Task: estimate the GGA-PBEsol result for AgInMg$_{5}$ (P4/mmm, no. 123).
Answer: density of states within about 0.2 eV of the Fermi level 0.326 states/eV per atom

Q: What does GGA-PBEsol give for Co$_{5}$Cr$_{6}$Fe (Immm, no. 71)?
A: The volume is 11 Å³/atom.

Q: What does DD-r²SCANH give for CS2 (Cmce) (at 1 GPa)?
A: The calculated smallest direct gap is 5.035 eV.

Task: estimate the GGA-PBEsol result for Ge (P4$_{3}$2$_{1}$2, no. 96) (under biaxial strain of +1% in the (001) plane) (remark: doubtful: the gap is so narrow that the bands may be inverted).
Answer: hole mass (harmonic mean over directions) 0.224 m_e
Experimentally, unstrained Ge (Fd-3m) has a hole mass of 0.3 m_e (density-of-states).

Task: estimate the r2SCAN meta-GGA result for Ru$_{3}$Si (Fm-3m, no. 225).
Answer: density of states within about 0.2 eV of the Fermi level 0.891 states/eV per atom, mean Fermi velocity 2.679 10⁵ m/s, spin polarisation near the Fermi level 30.53 % and largest spin moment on one atom 1.744 μB

Q: What does r2SCAN meta-GGA give for AlAs$_{4}$Ga$_{6}$P$_{3}$ (Imm2, no. 44)?
A: The energy of formation is -0.5 eV/atom.

Task: estimate the SCAN+rVV10 result for AlRuTa (Pmma, no. 51).
Answer: volume 15 Å³/atom

Task: estimate the SevenNet-l3i5 (machine-learned potential) result for GeHfRu (Pnma, no. 62) (under biaxial strain of -1% in the (100) plane).
Answer: energy relative to the unstrained cell 1.776 meV/atom and mean in-plane stress, positive in tension -1.667 GPa

Q: What does TPSSh give for As$_{2}$BaNa$_{4}$ (R-3m, no. 166)?
A: The calculated smallest direct gap is 1.165 eV.

Task: estimate the PET-OMat-S (machine-learned potential) result for AlAsIn$_{2}$N$_{2}$ (P3m1, no. 156) (under biaxial strain of +2% in the (0001) plane).
Answer: volume 18 Å³/atom

Q: What does LAK give for IrSi2 (Fm-3m)?
A: The calculated band gap is 0.0 eV.

Q: What does r2SCAN meta-GGA give for NbPdSi (Pnma, no. 62) (under biaxial strain of +2.4% in the (010) plane)?
A: The lattice constant a is 6.619 Å, the lattice constant b is 3.641 Å, the lattice constant c is 7.631 Å, the density is 8.213 g/cm³, the mean distance to the nearest neighbour is 2.519 Å and the shortest distance from Pd to its first shell of neighbours is 2.427 Å.
Measurements on NbPdSi (Pnma) find a = 6.43, b = 3.767, c = 7.444 Å (Guinier powder X-ray diffraction, on the paper's own axes).

Q: What does GGA-PBEsol give for Cd$_{3}$OSi (Imma, no. 74)?
A: The energy of formation is -0.1 eV/atom.

Q: What does DFT-LDA give for Co$_{2}$FeMnNi$_{4}$ (Pmm2, no. 25) (under biaxial strain of -1.5% in the (001) plane)?
A: The net moment is 1.4 μB/atom.

Q: What does MACE-MPA-0 (machine-learned potential) give for As$_{2}$OSr$_{4}$ (I4mm, no. 107)?
A: The energy of formation is -1.7 eV/atom.

Q: What does PET-MAD-S 1.6 (machine-learned potential) give for AlAs$_{2}$In$_{3}$N$_{2}$ (Cm, no. 8)?
A: The energy of formation is -0.2 eV/atom.